DFT results

Crystal  Symmetry  Theory  Result  expt.
HgSnBrCl  Pm  HSE06  calculated smallest valence-to-conduction band separation at the same k-point 2.01 eV; bandgap calculated with spin–orbit coupling (SOC) 1.51 eV; calculated E_g^dir (with SOC) 1.88 eV  -
KCeHg2Br8  P-1  HSE06  calculated smallest valence-to-conduction band separation at the same k-point 3.12 eV  -
SnTa2O6  C2/m  GW (G0W0@r2SCAN)  calculated smallest valence-to-conduction band separation at the same k-point 4.42 eV; spectral weight of the quasiparticle peak at the VBM 0.78; CBM quasiparticle weight Z 0.80; bandgap calculated with spin–orbit coupling (SOC) 3.95 eV; calculated E_g^dir (with SOC) 4.39 eV  -
CsScSnBr6  P312  HSE06  calculated smallest valence-to-conduction band separation at the same k-point 3.68 eV; bandgap calculated with spin–orbit coupling (SOC) 3.56 eV; calculated E_g^dir (with SOC) 3.58 eV  -
MgZnNiTi3O9  P3  r2SCAN+U  calculated smallest valence-to-conduction band separation at the same k-point 3.46 eV  -
NbO2Cl  Pnma  HSE06  calculated smallest valence-to-conduction band separation at the same k-point 3.45 eV; bandgap calculated with spin–orbit coupling (SOC) 3.43 eV  -
alpha-FeSO4  Cmcm  HSE06  calculated smallest valence-to-conduction band separation at the same k-point 4.23 eV  -
InZr2(PO4)3  R-3c  HSE06  calculated smallest valence-to-conduction band separation at the same k-point 5.15 eV; bandgap calculated with spin–orbit coupling (SOC) 5.15 eV  -
SrFePoO6  C2  r2SCAN+U  calculated smallest valence-to-conduction band separation at the same k-point 0.81 eV; bandgap calculated with spin–orbit coupling (SOC) 0.74 eV  -
RbNaPtP2  Cmcm  HSE06  calculated smallest valence-to-conduction band separation at the same k-point 1.22 eV; bandgap calculated with spin–orbit coupling (SOC) 0.95 eV; calculated E_g^dir (with SOC) 1.17 eV  -
BaFePuO6  P-31c  HSE06  calculated smallest valence-to-conduction band separation at the same k-point 2.78 eV  -
CaRuO3  P6_322  HSE06  calculated smallest valence-to-conduction band separation at the same k-point 0.94 eV  -
Ca8N4Se  F-43m  r²SCAN  calculated smallest valence-to-conduction band separation at the same k-point 0.98 eV  -
Bi4MgO8  P1  HSE06  calculated smallest valence-to-conduction band separation at the same k-point 2.13 eV; bandgap calculated with spin–orbit coupling (SOC) 2.03 eV; calculated E_g^dir (with SOC) 2.10 eV  -
GeP  Cmc21  HSE06  calculated smallest valence-to-conduction band separation at the same k-point 1.75 eV; bandgap calculated with spin–orbit coupling (SOC) 1.40 eV  GeP (C2/m): band gap = 0.9 eV
RbKZnPb  Amm2  HSE06  calculated smallest valence-to-conduction band separation at the same k-point 0.69 eV; bandgap calculated with spin–orbit coupling (SOC) 0.47 eV; calculated E_g^dir (with SOC) 0.77 eV  -